- SrLa2TiO6 in R-3: HSE06 hybrid DFT atomic volume 14.6 Å³/atom
- monoclinic CsBeBrCl2 in #9, uniaxial strain ε = +1.2% along [100]: PET-OMat-S (machine-learned potential) atomic volume 34.7 Å³/atom
- tetragonal Ba2ScAgO4 in #123: DFT (PBEsol) atomic volume 17.5 Å³/atom
- orthorhombic HfTaNbC3 in #44: HSE06 hybrid DFT atomic volume 11.4 Å³/atom
- K2PtCl6-type Rb2TiCl6: PET-MAD-S 1.6 (machine-learned potential) atomic volume 27.9 Å³/atom [experiment: volume 27.13 Å³/atom (diffraction)]
- monoclinic In6Se3S in #6: DFT (PBEsol) atomic volume 25.4 Å³/atom
- Li2BiSbS4 in P2/m: r2SCAN meta-GGA atomic volume 21.0 Å³/atom
- monoclinic KC2O2 in #12: DFT (PBEsol) atomic volume 16.1 Å³/atom
- hexagonal VTe2 in #187, +1% (0001) biaxial strain: r²SCAN+rVV10 atomic volume 27.4 Å³/atom [experiment: unstrained VTe2 (C2/m): volume 24.47 Å³/atom (diffraction)]
- chalcopyrite InGaP2: r2SCAN meta-GGA atomic volume 22.8 Å³/atom
- trigonal GaAlNP in #156: optB88-vdW atomic volume 15.7 Å³/atom
- wurtzite-derived Mg2PN3, uniaxial strain ε = -1% along [001]: BLYP atomic volume 11.2 Å³/atom [experiment: unstrained Mg2PN3 (Cmc21): volume 10.87 Å³/atom (diffraction)]
- tetragonal Sc2ZrCu3 in #123: r²SCAN+SOC atomic volume 17.1 Å³/atom
- tetragonal Mg4Mn4SnSi2Ge in #107: HSE06 hybrid DFT atomic volume 19.3 Å³/atom
- tetragonal CaLaPrZn in #139: PET-OMat-S (machine-learned potential) atomic volume 33.2 Å³/atom
- cristobalite-like BPO4: MS2 atomic volume 10.6 Å³/atom [experiment: volume 10.38 Å³/atom (diffraction)]
- tetragonal AgCu2AsTe4 in #121: HSE03 atomic volume 28.3 Å³/atom
- Ti4ZnInO2 in P-6m2, +2.4% biaxial strain in the (10-10) plane: rev-vdW-DF2 atomic volume 14.0 Å³/atom
- PdFeOTe in P4/nmm: r2SCAN meta-GGA (remark: doubtful: it relaxed to a cell whose proportions differ from the given one's by over 8%) atomic volume 17.1 Å³/atom
- tetragonal TaPd in #129, uniaxial strain ε = +0.8% along [100]: r2SCAN meta-GGA atomic volume 16.4 Å³/atom
- CsNbF3 in Pm-3m: PBEsol+D3(BJ)-ATM atomic volume 15.9 Å³/atom
- tetragonal MgY2Al7 in #115: DFT-LDA atomic volume 19.6 Å³/atom
- Hf2Ti2N4SO in Amm2: SCAN atomic volume 16.8 Å³/atom
- orthorhombic Sc2Ni2Sn in #65: DFT (PBEsol) atomic volume 16.9 Å³/atom [experiment: Sc2Ni2Sn (P4/mbm): volume 17.00 Å³/atom (diffraction)]
- tetragonal CaMg2Pt2 in #139: r2SCAN meta-GGA atomic volume 20.5 Å³/atom
- rhombohedral SrAgCuZn in #160: DFT (PBEsol) atomic volume 21.8 Å³/atom
- Ba2NaO3 in Immm: GAM atomic volume 19.7 Å³/atom
- Ba6SnPb2Ge3 in C2: PET-OMat-S (machine-learned potential) atomic volume 38.3 Å³/atom
- rhombohedral Ga3Al2N3Sb2 in #160: DFT (PBEsol) atomic volume 16.5 Å³/atom
- rhombohedral KNa2Au3SbAs in #160: DFT-LDA atomic volume 23.3 Å³/atom
- Y2TeH4 in R-3m: MACE-MPA-0 (machine-learned potential) atomic volume 14.0 Å³/atom
- cubic AlNbO4 in #216: HSE06 hybrid DFT atomic volume 23.4 Å³/atom